DFT results

With SevenNet-0 (machine-learned potential), we obtain for V2GeSn [R3m] a heat of formation of 0.4 eV atom⁻¹.
Calculations on Ni2FeMn [P4/mmm, tetragonal] with DFT-r2SCAN (remark: doubtful: it includes the strain energy of another functional's geometry) yield a heat of formation of 0.0 eV atom⁻¹.
With SevenNet-l3i5 (machine-learned potential), we obtain for ZrS2 [Fm-3m, cubic] a heat of formation of -1.3 eV atom⁻¹. As measured, ZrS2 (P-3m1) has a formation enthalpy of -135.3 kcal/mol, or -1.956 eV/atom (298 K).
Calculations on WSeTe [R3m, rhombohedral] with DFT (LDA) (remark: doubtful: it includes the strain energy of another functional's geometry) yield a heat of formation of -0.3 eV atom⁻¹.
With DFT-PBEsol, we obtain for SrHfO3 [P4/mbm] a heat of formation of -3.5 eV atom⁻¹. Measurements on SrHfO3 (Pnma) find a formation enthalpy of -1784 kJ/mol (298 K, Kubaschewski's thermochemical tables).
With DFT-r2SCAN, we obtain for TeMoO6 [P2_1/m, monoclinic] (remark: doubtful: it includes the strain energy of another functional's geometry) a heat of formation of -1.3 eV atom⁻¹.
Calculations on Ni4GeSi3 [Pm, monoclinic] with PW91 yield a heat of formation of -0.4 eV atom⁻¹.
With DFT-PBEsol, we obtain for LiNaS2 [P3m1, trigonal] a heat of formation of -0.9 eV atom⁻¹.
Calculations on Ti2CN [R-3m, rhombohedral] with SCAN (remark: doubtful: it includes the strain energy of another functional's geometry) yield a heat of formation of -1.6 eV atom⁻¹.
With DFT-r2SCAN, we obtain for SnNbCa2O6 [I4/m, tetragonal] a heat of formation of -2.7 eV atom⁻¹.
With MACE-MPA-0 (machine-learned potential), we obtain for ZnCuO2 [P-6m2, hexagonal] a heat of formation of -1.0 eV atom⁻¹.
With DFT (LDA), we obtain for Zn3CdO4 [Cm, monoclinic] (remark: doubtful: it includes the strain energy of another functional's geometry) a heat of formation of -1.5 eV atom⁻¹.
Calculations on TaSi7C8 [R3m, rhombohedral] with LAK (remark: doubtful: it includes the strain energy of another functional's geometry) yield a heat of formation of -0.2 eV atom⁻¹.
With DFT-PBEsol, we obtain for CdCuAl4O8 [F-43m] a heat of formation of -2.4 eV atom⁻¹.
Calculations on AlBNP [P3m1, trigonal] with DFT-r2SCAN (remark: doubtful: it includes the strain energy of another functional's geometry) yield a heat of formation of -0.1 eV atom⁻¹.
With SevenNet-0 (machine-learned potential), we obtain for NbBiSr2O6 [Pmm2, orthorhombic] a heat of formation of -2.4 eV atom⁻¹.
Calculations on NbTaS5 [Pm, monoclinic] with DFT-PBE yield a heat of formation of -0.6 eV atom⁻¹.
Calculations on Ag2LiAs [Fm-3m, cubic] with DFT-PBEsol yield a heat of formation of -0.2 eV atom⁻¹.
Calculations on GaB2N2P [P3m1, trigonal] with PET-OMat-S (machine-learned potential) yield a heat of formation of -0.3 eV atom⁻¹.
With vdW-DF-cx, we obtain for Bi3SbTe6 [R3m] a heat of formation of -0.2 eV atom⁻¹.
Calculations on NiPdGe4 [R-3m, rhombohedral] with WC (remark: doubtful: it includes the strain energy of another functional's geometry) yield a heat of formation of -0.2 eV atom⁻¹.
With DFT-r2SCAN, we obtain for NiPdLa4O8 [C2/m, monoclinic] (remark: not the ground state; doubtful: it includes the strain energy of another functional's geometry) a heat of formation of -2.8 eV atom⁻¹.
With DFT-PBEsol, we obtain for ZrSnPb2O6 [P4/mmm, tetragonal] a heat of formation of -2.0 eV atom⁻¹.
With PET-OMat-S (machine-learned potential), we obtain for In3AlP4 [Cm, monoclinic] a heat of formation of -0.3 eV atom⁻¹.